DFT results

* CuS (space group Fm-3m, No. 225): rSCAN density of states within about 0.2 eV of the Fermi level 0.518 states/eV per atom, mean Fermi velocity 7.682 10⁵ m/s
* CdIr4 (space group R-3m, No. 166), +1.5% biaxial strain in the (0001) plane, other dimensions held: PBEsol density of states within about 0.2 eV of the Fermi level 0.938 states/eV per atom, energy relative to the unstrained cell 14.47 meV/atom, mean in-plane stress, positive in tension 10.09 GPa
* WZ AsGa, -0.8% uniaxial strain along [1-100]: SevenNet-0 (machine-learned potential) energy relative to the unstrained cell 0.338 meV/atom, uniaxial stress, positive in tension -0.554 GPa
* BrIn (space group Cmcm, No. 63): PBEsol shear modulus (Hill average) 9.64 GPa, Young's modulus (Hill average) 25.27 GPa
* ordered Mg0.5Cd0.25Zn0.25O (space group Pm, No. 6): r2SCAN bulk modulus 123 GPa
* ordered Ga0.5Al0.5P0.75As0.25 (space group R3m, No. 160): PBE formation energy -0.50 eV/atom
* AlB2-type B2W (space group P6/mmm, No. 191): MS2 volume 8.7 Å³/atom; vs lab value: volume 8.03 Å³/atom (diffraction)
* Al2La3O9Ti (space group Cmmm, No. 65): r2SCAN volume 11.3 Å³/atom